{"formula": "nickel sulfate", "sg": "Cmcm, No. 63", "xc": "BLYP", "cell parameter a [angstrom]": 5.243, "b [angstrom]": 8.075, "unit-cell edge length c [angstrom]": 6.557, "observed": "a = 5.155, b = 7.842, c = 6.338 Å (diffraction, on the paper's own axes)"}
{"formula": "sinoite (disilicon dinitride oxide)", "xc": "vdW-DF-cx", "cell parameter a [angstrom]": 8.924, "b [angstrom]": 5.497, "unit-cell edge length c [angstrom]": 4.864, "observed": "a = 8.871, b = 5.491, c = 4.85 Å (diffraction, on the paper's own axes)"}
{"formula": "CsSbS₂", "sg": "P2₁/c, No. 14", "xc": "BLYP", "remark": "it relaxed far from the starting structure", "cell parameter a [angstrom]": 14.986, "b [angstrom]": 10.161, "unit-cell edge length c [angstrom]": 7.361, "unit-cell angle β [deg]": 90.67, "observed": "a = 7.715, c = 7.059 Å (structure determination, on the paper's own axes)"}
{"formula": "mercuric chloride", "sg": "Pnma, No. 62", "xc": "r2SCAN+D3", "cell parameter a [angstrom]": 12.697, "b [angstrom]": 5.906, "unit-cell edge length c [angstrom]": 4.304, "observed": "a = 12.776, b = 5.986, c = 4.333 Å (on the paper's own axes)"}
{"formula": "L12 Rh₃Ti", "xc": "SCAN", "cell parameter a [angstrom]": 3.806, "observed": "a = 3.823 Å (73 to 80 at% Rh, annealed 1500 C)"}
{"formula": "NdScO3", "sg": "Pnma", "xc": "MS2", "cell parameter a [angstrom]": 5.770, "b [angstrom]": 8.014, "unit-cell edge length c [angstrom]": 5.559, "observed": "a = 5.777, b = 8.007, c = 5.581 Å (diffraction, on the paper's own axes)"}
{"formula": "rock-salt potassium hydride", "xc": "r2SCAN0", "cell parameter a [angstrom]": 5.648, "observed": "a = 5.7 Å (B1)"}
{"formula": "niter (potassium nitrate)", "xc": "B3LYP", "cell parameter a [angstrom]": 6.640, "b [angstrom]": 5.471, "unit-cell edge length c [angstrom]": 9.279, "observed": "a = 5.41 Å (oP20, on the paper's own axes)"}